[r²SCAN] CaZn3O4 in Amm2 (remark: doubtful): hole mass (harmonic mean over directions) = 0.844 m_e
[PBE] C3Si7 in Imm2: volume = 14 Å³/atom
[PBEsol] Zr4GeSb7 in Pm: volume = 23 Å³/atom
[PBE] Cd2ZnTe3 in P6_3mc: density = 5.479 g/cm³, mean distance to the nearest neighbour = 2.773 Å, lattice constant a = 4.563 Å, lattice constant c = 22.62 Å
[rev-vdW-DF2] MoReSe4 in P-6m2 (remark: doubtful: it includes the strain energy of another functional's geometry): formation energy = -0.3 eV/atom
[PBEsol] ScTaO4 (scandium orthotantalate) in Pc, 3 GPa: longest distance from Sc to its first shell of neighbours = 2.222 Å, change in volume = -1.735 %
[PBE] TiS in F-43m (remark: doubtful): net magnetic moment = 0.4 μB/atom
[LDA] MnFe5Se6 in P-3m1, +2.4% (0001) biaxial strain, out-of-plane dimension fixed (remark: doubtful): energy relative to the unstrained cell = 14.24 meV/atom
[PBEsol+U] MgHgZnTe3 in Imm2, +1% uniaxial strain along [010]: calculated band gap = 0.7 eV
[PBE] GeTiO4 in I4_1md: formation energy = -2.3 eV/atom
[PBE+U] Cs6Mn2O7 in P21/c: lattice constant a = 7.511 Å, lattice constant b = 9.827 Å, lattice constant c = 12.50 Å, β of the conventional cell = 126.4 °
[LDA] CuO (copper monoxide) in P4_2/mmc: density of states within about 0.2 eV of the Fermi level = 0.540 states/eV per atom, mean Fermi velocity = 3.063 10⁵ m/s
[PET-MAD-S 1.6 (machine-learned potential)] WO3 (tungstia) in P4/nmm, uniaxial strain ε = +1% along [110]: energy relative to the unstrained cell = 1.968 meV/atom, uniaxial stress, positive in tension = 4.410 GPa
[MACE-MPA-0+D3(BJ) (machine-learned potential)] InGaS2 in R3m, (0001) biaxial strain, ε = -2%: energy relative to the unstrained cell = 7.311 meV/atom, mean in-plane stress, positive in tension = -2.586 GPa
[rSCAN] cubic perovskite calcium hafnium oxide (remark: doubtful): hole mass (harmonic mean over directions) = 1.283 m_e
[HSE06] InGaPAs in P3m1, (0001) biaxial strain, ε = +2.4%: calculated smallest direct gap = 0.521 eV
[HSE06@PBE] Ba2ZrSnO6 in P4/mmm: calculated band gap = 5.1 eV; vs experiment: BaZr0.5Sn0.5O3 (alloy, Pm-3m): band gap = 4.2 eV (UV-vis diffuse reflectance at room temperature)
[LDA] SnSbF in P-6m2, at 8 GPa: volume = 18 Å³/atom
[PBEsol] MgCd2HgTe4 in Pm, -2.25% strain along [010], no Poisson relaxation: mean electron effective mass = 0.06 m_e
[PBEsol] HfNbTi2Si4 in Pmmm: formation energy = -0.5 eV/atom
[PBEsol] Ge3Hf2SnO9 in P3m1 (remark: doubtful): hole mass (harmonic mean over directions) = 5.686 m_e
[PBE+U] K2TlFeF6 in Fm-3m: volume = 19 Å³/atom
[B3LYP] Cs3ScCl6 in Fm-3m, at the lattice parameters of Rb3ScCl6: calculated band gap = 6.1 eV
[HSE06@PBE] NaLa2TaO6 in P21/c: calculated band gap = 6.2 eV